AlCuTeSe [Cc] by Boltzmann equation in r2SCAN → share of the lattice thermal conductivity that is tunnelling between modes at 300 K by the Boltzmann equation in r2SCAN 1.25 %, ratio of the best direction's lattice thermal conductivity to the worst's at 300 K by the Boltzmann equation in r2SCAN 1.23, lattice thermal conductivity in its worst direction at 300 K by the Boltzmann equation in r2SCAN 6.03 W/(m K), mean width of the phonons, as a share of their frequency, at 300 K by the Boltzmann equation in r2SCAN 1.54 %, mean lattice thermal conductivity in r2SCAN at 300 K 6.74 W/(m K)
SnHgRb2Se4 [I-42m] by Boltzmann equation in r2SCAN+rVV10 → share of the lattice thermal conductivity that is tunnelling between modes at 300 K by the Boltzmann equation in r2SCAN 12.10 %, ratio of the best direction's lattice thermal conductivity to the worst's at 300 K by the Boltzmann equation in r2SCAN 1.97, lattice thermal conductivity in its worst direction at 300 K by the Boltzmann equation in r2SCAN 0.57 W/(m K), mean width of the phonons, as a share of their frequency, at 300 K by the Boltzmann equation in r2SCAN 5.10 %, mean lattice thermal conductivity at 300 K by the Boltzmann equation in r2SCAN 0.76 W/(m K)
TiBaSi3O9 [P-6c2] by Boltzmann equation in r2SCAN → share of the lattice thermal conductivity that is tunnelling between modes at 300 K by the Boltzmann equation in r2SCAN 17.00 %, ratio of the best direction's lattice thermal conductivity to the worst's at 300 K by the Boltzmann equation in r2SCAN 1.77, lattice thermal conductivity in its worst direction at 300 K by the Boltzmann equation in r2SCAN 2.50 W/(m K), mean width of the phonons, as a share of their frequency, in r2SCAN at 300 K 2.0 %, mean lattice thermal conductivity in r2SCAN at 300 K 3.14 W/(m K)
ordered Ga0.5Al0.5N [P3m1] by Boltzmann equation in r2SCAN → share of the lattice thermal conductivity that is tunnelling between modes at 300 K by the Boltzmann equation in r2SCAN 0.00 %, ratio of the best direction's lattice thermal conductivity to the worst's at 300 K by the Boltzmann equation in r2SCAN 1.60, lattice thermal conductivity in its worst direction at 300 K by the Boltzmann equation in r2SCAN 133.16 W/(m K), mean width of the phonons, as a share of their frequency, at 300 K by the Boltzmann equation in r2SCAN 0.30 %, mean lattice thermal conductivity at 300 K by the Boltzmann equation in r2SCAN 186.63 W/(m K), mean lattice thermal conductivity in r2SCAN at 300 K in grains of 20 nm 19.6 W/(m K)
InBiS4 [P2/m] by Boltzmann equation in r2SCAN+rVV10 → share of the lattice thermal conductivity that is tunnelling between modes at 300 K by the Boltzmann equation in r2SCAN 4.00 %, mean width of the phonons, as a share of their frequency, at 300 K by the Boltzmann equation in r2SCAN 3.20 %
stannite ZnCu2SiTe4 by Boltzmann equation in r2SCAN → share of the lattice thermal conductivity that is tunnelling between modes at 300 K by the Boltzmann equation in r2SCAN 1.37 %, ratio of the best direction's lattice thermal conductivity to the worst's at 300 K by the Boltzmann equation in r2SCAN 1.27, lattice thermal conductivity in r2SCAN at 300 K in the worst direction 7.30 W/(m K), mean width of the phonons, as a share of their frequency, at 300 K by the Boltzmann equation in r2SCAN 1.03 %, mean lattice thermal conductivity at 300 K by the Boltzmann equation in r2SCAN 8.63 W/(m K)
Nb4Bi2CaNa2O15 [Cmc21] by Boltzmann equation in r2SCAN → share of the lattice thermal conductivity that is tunnelling between modes at 300 K by the Boltzmann equation in r2SCAN 56.29 %, mean width of the phonons, as a share of their frequency, at 300 K by the Boltzmann equation in r2SCAN 4.58 %, mean lattice thermal conductivity at 300 K by the Boltzmann equation in r2SCAN 1.53 W/(m K), mean lattice thermal conductivity in r2SCAN at 300 K in grains of 50 nm 1.5 W/(m K)
Ca2SBr2 [P-3m1] by Boltzmann equation in r2SCAN+rVV10 → share of the lattice thermal conductivity that is tunnelling between modes at 300 K by the Boltzmann equation in r2SCAN 2.60 %, ratio of the best direction's lattice thermal conductivity to the worst's at 300 K by the Boltzmann equation in r2SCAN 6.43, lattice thermal conductivity in its worst direction at 300 K by the Boltzmann equation in r2SCAN 0.94 W/(m K), mean width of the phonons, as a share of their frequency, at 300 K by the Boltzmann equation in r2SCAN 1.67 %, mean lattice thermal conductivity in r2SCAN with dispersion forces at 300 K 4.34 W/(m K)
Ba6ThO8 [Fm-3m] by Boltzmann equation in r2SCAN → share of the lattice thermal conductivity that is tunnelling between modes at 300 K by the Boltzmann equation in r2SCAN 24.00 %, ratio of the best direction's lattice thermal conductivity to the worst's at 300 K by the Boltzmann equation in r2SCAN 1.00, lattice thermal conductivity in its worst direction at 300 K by the Boltzmann equation in r2SCAN 1.58 W/(m K), mean width of the phonons, as a share of their frequency, at 300 K by the Boltzmann equation in r2SCAN 7.85 %, mean lattice thermal conductivity at 300 K by the Boltzmann equation in r2SCAN 1.58 W/(m K), mean lattice thermal conductivity in r2SCAN at 300 K in grains of 20 nm 1.15 W/(m K)
corundum-type indium sesquioxide by Boltzmann equation in r2SCAN → share of the lattice thermal conductivity that is tunnelling between modes at 300 K by the Boltzmann equation in r2SCAN 1.90 %, ratio of the best direction's lattice thermal conductivity to the worst's at 300 K by the Boltzmann equation in r2SCAN 1.00, lattice thermal conductivity in its worst direction at 300 K by the Boltzmann equation in r2SCAN 16.04 W/(m K), mean width of the phonons, as a share of their frequency, at 300 K by the Boltzmann equation in r2SCAN 1.82 %, mean lattice thermal conductivity at 300 K by the Boltzmann equation in r2SCAN 16.05 W/(m K); vs observed: In2O3 (Ia-3): thermal conductivity = 13.1 W/(m K) (300 K)
dmitryivanovite (calcium monoaluminate) by Boltzmann equation in r2SCAN → share of the lattice thermal conductivity that is tunnelling between modes at 300 K by the Boltzmann equation in r2SCAN 30.57 %, ratio of the best direction's lattice thermal conductivity to the worst's at 300 K by the Boltzmann equation in r2SCAN 1.15, mean width of the phonons, as a share of their frequency, at 300 K by the Boltzmann equation in r2SCAN 2.15 %
PbNiF6 [R-3] by Boltzmann equation in r2SCAN → share of the lattice thermal conductivity that is tunnelling between modes at 300 K by the Boltzmann equation in r2SCAN 4.89 %, mean width of the phonons, as a share of their frequency, at 300 K by the Boltzmann equation in r2SCAN 3.35 %
YInO3 (yttrium indate) [P63cm] by Boltzmann equation in r2SCAN → share of the lattice thermal conductivity that is tunnelling between modes at 300 K by the Boltzmann equation in r2SCAN 4.37 %, ratio of the best direction's lattice thermal conductivity to the worst's at 300 K by the Boltzmann equation in r2SCAN 1.10, lattice thermal conductivity in its worst direction at 300 K by the Boltzmann equation in r2SCAN 12.12 W/(m K), mean width of the phonons, as a share of their frequency, at 300 K by the Boltzmann equation in r2SCAN 1.76 %, mean lattice thermal conductivity in r2SCAN at 300 K 12.52 W/(m K)
RbGe3As3 [Pnma] by Boltzmann equation in r2SCAN → share of the lattice thermal conductivity that is tunnelling between modes at 300 K by the Boltzmann equation in r2SCAN 4.40 %, ratio of the lattice thermal conductivity in r2SCAN at 300 K in the best direction to that in the worst 12.95, lattice thermal conductivity in r2SCAN at 300 K in the worst direction 0.35 W/(m K), mean width of the phonons, as a share of their frequency, in r2SCAN at 300 K 1.5 %, mean lattice thermal conductivity at 300 K by the Boltzmann equation in r2SCAN 1.91 W/(m K)
MgCd2O3 [Cmc21] by Boltzmann equation in r2SCAN → share of the lattice thermal conductivity that is tunnelling between modes at 300 K by the Boltzmann equation in r2SCAN 1.74 %, ratio of the best direction's lattice thermal conductivity to the worst's at 300 K by the Boltzmann equation in r2SCAN 1.67, lattice thermal conductivity in its worst direction at 300 K by the Boltzmann equation in r2SCAN 6.72 W/(m K), mean width of the phonons, as a share of their frequency, at 300 K by the Boltzmann equation in r2SCAN 1.30 %, mean lattice thermal conductivity in r2SCAN at 300 K 8.79 W/(m K)
Ba2GeAs2 [P21/c] by Boltzmann equation in r2SCAN → share of the lattice thermal conductivity that is tunnelling between modes at 300 K by the Boltzmann equation in r2SCAN 8.30 %, ratio of the best direction's lattice thermal conductivity to the worst's at 300 K by the Boltzmann equation in r2SCAN 1.15, lattice thermal conductivity in its worst direction at 300 K by the Boltzmann equation in r2SCAN 1.41 W/(m K), mean width of the phonons, as a share of their frequency, at 300 K by the Boltzmann equation in r2SCAN 1.44 %, mean lattice thermal conductivity in r2SCAN at 300 K 1.5 W/(m K)
BaSiN2 [Cmce] by Boltzmann equation in r2SCAN → share of the lattice thermal conductivity that is tunnelling between modes at 300 K by the Boltzmann equation in r2SCAN 3.01 %, ratio of the best direction's lattice thermal conductivity to the worst's at 300 K by the Boltzmann equation in r2SCAN 2.59, lattice thermal conductivity in its worst direction at 300 K by the Boltzmann equation in r2SCAN 3.85 W/(m K), mean width of the phonons, as a share of their frequency, at 300 K by the Boltzmann equation in r2SCAN 1.28 %, mean lattice thermal conductivity at 300 K by the Boltzmann equation in r2SCAN 7.64 W/(m K)
monoclinic thulium orthoniobate by Boltzmann equation in r2SCAN → share of the lattice thermal conductivity that is tunnelling between modes at 300 K by the Boltzmann equation in r2SCAN 7.85 %, ratio of the best direction's lattice thermal conductivity to the worst's at 300 K by the Boltzmann equation in r2SCAN 1.37, lattice thermal conductivity in its worst direction at 300 K by the Boltzmann equation in r2SCAN 4.25 W/(m K), mean width of the phonons, as a share of their frequency, at 300 K by the Boltzmann equation in r2SCAN 2.45 %, mean lattice thermal conductivity in r2SCAN at 300 K 5.2 W/(m K)
ordered Cd0.75Zn0.25Se [I-42m] by Boltzmann equation in r2SCAN+rVV10 → share of the lattice thermal conductivity that is tunnelling between modes at 300 K by the Boltzmann equation in r2SCAN 2.45 %, ratio of the best direction's lattice thermal conductivity to the worst's at 300 K by the Boltzmann equation in r2SCAN 1.09, lattice thermal conductivity in its worst direction at 300 K by the Boltzmann equation in r2SCAN 4.44 W/(m K), mean width of the phonons, as a share of their frequency, at 300 K by the Boltzmann equation in r2SCAN 2.39 %, mean lattice thermal conductivity in r2SCAN with dispersion forces at 300 K 4.7 W/(m K)
Ca2Ga2SeS4 [P-3m1] by Boltzmann equation in r2SCAN+rVV10 → share of the lattice thermal conductivity that is tunnelling between modes at 300 K by the Boltzmann equation in r2SCAN 2.07 %, ratio of the lattice thermal conductivity in r2SCAN with dispersion forces at 300 K in the best direction to that in the worst 6.43, lattice thermal conductivity in its worst direction at 300 K by the Boltzmann equation in r2SCAN 1.65 W/(m K), mean width of the phonons, as a share of their frequency, in r2SCAN with dispersion forces at 300 K 1.4 %, mean lattice thermal conductivity at 300 K by the Boltzmann equation in r2SCAN 7.64 W/(m K)
half-Heusler PdLuSb by Boltzmann equation in r2SCAN → share of the lattice thermal conductivity that is tunnelling between modes at 300 K by the Boltzmann equation in r2SCAN 0.62 %, ratio of the best direction's lattice thermal conductivity to the worst's at 300 K by the Boltzmann equation in r2SCAN 1.00, lattice thermal conductivity in its worst direction at 300 K by the Boltzmann equation in r2SCAN 7.79 W/(m K), mean width of the phonons, as a share of their frequency, at 300 K by the Boltzmann equation in r2SCAN 0.80 %, mean lattice thermal conductivity in r2SCAN at 300 K 7.79 W/(m K)
Mg2PN3 [Cmc21] by Boltzmann equation in r2SCAN → share of the lattice thermal conductivity that is tunnelling between modes at 300 K by the Boltzmann equation in r2SCAN 1.50 %, ratio of the best direction's lattice thermal conductivity to the worst's at 300 K by the Boltzmann equation in r2SCAN 1.38, lattice thermal conductivity in its worst direction at 300 K by the Boltzmann equation in r2SCAN 22.15 W/(m K), mean width of the phonons, as a share of their frequency, at 300 K by the Boltzmann equation in r2SCAN 0.90 %, mean lattice thermal conductivity in r2SCAN at 300 K 26.99 W/(m K)
γ-tin(IV) nitride by Boltzmann equation in r2SCAN → share of the lattice thermal conductivity that is tunnelling between modes at 300 K by the Boltzmann equation in r2SCAN 1.61 %, ratio of the best direction's lattice thermal conductivity to the worst's at 300 K by the Boltzmann equation in r2SCAN 1.00, lattice thermal conductivity in its worst direction at 300 K by the Boltzmann equation in r2SCAN 43.28 W/(m K), mean width of the phonons, as a share of their frequency, at 300 K by the Boltzmann equation in r2SCAN 0.69 %, mean lattice thermal conductivity in r2SCAN at 300 K 43.28 W/(m K)
rock-salt magnesium selenide by Boltzmann equation in r2SCAN+rVV10 → share of the lattice thermal conductivity that is tunnelling between modes at 300 K by the Boltzmann equation in r2SCAN 0.96 %, ratio of the best direction's lattice thermal conductivity to the worst's at 300 K by the Boltzmann equation in r2SCAN 1.00, lattice thermal conductivity in its worst direction at 300 K by the Boltzmann equation in r2SCAN 12.14 W/(m K), mean width of the phonons, as a share of their frequency, at 300 K by the Boltzmann equation in r2SCAN 2.86 %, mean lattice thermal conductivity at 300 K by the Boltzmann equation in r2SCAN 12.14 W/(m K), mean lattice thermal conductivity in r2SCAN with dispersion forces at 300 K in grains of 20 nm 3.77 W/(m K)
ordered Ge0.5Si0.5O2 [I-4] by Boltzmann equation in r2SCAN → share of the lattice thermal conductivity that is tunnelling between modes at 300 K by the Boltzmann equation in r2SCAN 1.83 %, ratio of the lattice thermal conductivity in r2SCAN at 300 K in the best direction to that in the worst 1.47, lattice thermal conductivity in r2SCAN at 300 K in the worst direction 8.99 W/(m K), mean width of the phonons, as a share of their frequency, in r2SCAN at 300 K 1.7 %, mean lattice thermal conductivity at 300 K by the Boltzmann equation in r2SCAN 11.78 W/(m K)
Mg2AgF5 [Cmcm] by Boltzmann equation in r2SCAN → share of the lattice thermal conductivity that is tunnelling between modes at 300 K by the Boltzmann equation in r2SCAN 17.52 %, ratio of the best direction's lattice thermal conductivity to the worst's at 300 K by the Boltzmann equation in r2SCAN 1.43, lattice thermal conductivity in its worst direction at 300 K by the Boltzmann equation in r2SCAN 3.13 W/(m K), mean width of the phonons, as a share of their frequency, at 300 K by the Boltzmann equation in r2SCAN 3.84 %, mean lattice thermal conductivity in r2SCAN at 300 K 3.66 W/(m K)
Li2ZnGeO4 (lithium zinc orthogermanate) [Pc] by Boltzmann equation in r2SCAN → share of the lattice thermal conductivity that is tunnelling between modes at 300 K by the Boltzmann equation in r2SCAN 1.68 %, ratio of the best direction's lattice thermal conductivity to the worst's at 300 K by the Boltzmann equation in r2SCAN 1.23, lattice thermal conductivity in its worst direction at 300 K by the Boltzmann equation in r2SCAN 12.38 W/(m K), mean width of the phonons, as a share of their frequency, at 300 K by the Boltzmann equation in r2SCAN 1.09 %, mean lattice thermal conductivity in r2SCAN at 300 K 13.6 W/(m K)
Al2GeS [I-42d] by Boltzmann equation in r2SCAN → share of the lattice thermal conductivity that is tunnelling between modes at 300 K by the Boltzmann equation in r2SCAN 1.50 %, ratio of the best direction's lattice thermal conductivity to the worst's at 300 K by the Boltzmann equation in r2SCAN 1.06, lattice thermal conductivity in its worst direction at 300 K by the Boltzmann equation in r2SCAN 16.35 W/(m K), mean width of the phonons, as a share of their frequency, at 300 K by the Boltzmann equation in r2SCAN 0.71 %, mean lattice thermal conductivity at 300 K by the Boltzmann equation in r2SCAN 16.70 W/(m K)
perovskite calcium titanium oxide [Pnma] by Boltzmann equation in r2SCAN → share of the lattice thermal conductivity that is tunnelling between modes at 300 K by the Boltzmann equation in r2SCAN 41.12 %, ratio of the best direction's lattice thermal conductivity to the worst's at 300 K by the Boltzmann equation in r2SCAN 1.12, lattice thermal conductivity in its worst direction at 300 K by the Boltzmann equation in r2SCAN 3.03 W/(m K), mean width of the phonons, as a share of their frequency, at 300 K by the Boltzmann equation in r2SCAN 6.28 %, mean lattice thermal conductivity in r2SCAN at 300 K 3.19 W/(m K); vs observed: thermal conductivity = 4.73 W/(m K) (317.8 K)
MgCd3Te4 [Amm2] by Boltzmann equation in r2SCAN+rVV10 → share of the lattice thermal conductivity that is tunnelling between modes at 300 K by the Boltzmann equation in r2SCAN 2.00 %, ratio of the best direction's lattice thermal conductivity to the worst's at 300 K by the Boltzmann equation in r2SCAN 1.12, lattice thermal conductivity in its worst direction at 300 K by the Boltzmann equation in r2SCAN 3.69 W/(m K), mean width of the phonons, as a share of their frequency, at 300 K by the Boltzmann equation in r2SCAN 1.90 %, mean lattice thermal conductivity in r2SCAN with dispersion forces at 300 K 3.92 W/(m K)
ordered Mg0.75Zn0.25Te [P-43m] by Boltzmann equation in r2SCAN+rVV10 → share of the lattice thermal conductivity that is tunnelling between modes at 300 K by the Boltzmann equation in r2SCAN 1.48 %, ratio of the best direction's lattice thermal conductivity to the worst's at 300 K by the Boltzmann equation in r2SCAN 1.00, lattice thermal conductivity in its worst direction at 300 K by the Boltzmann equation in r2SCAN 11.02 W/(m K), mean width of the phonons, as a share of their frequency, at 300 K by the Boltzmann equation in r2SCAN 0.98 %, mean lattice thermal conductivity in r2SCAN with dispersion forces at 300 K 11.0 W/(m K)
Ca2Al2O5 [Ima2] by Boltzmann equation in r2SCAN → share of the lattice thermal conductivity that is tunnelling between modes at 300 K by the Boltzmann equation in r2SCAN 16.13 %, ratio of the best direction's lattice thermal conductivity to the worst's at 300 K by the Boltzmann equation in r2SCAN 1.33, lattice thermal conductivity in its worst direction at 300 K by the Boltzmann equation in r2SCAN 4.67 W/(m K), mean width of the phonons, as a share of their frequency, in r2SCAN at 300 K 3.3 %, mean lattice thermal conductivity in r2SCAN at 300 K 5.46 W/(m K)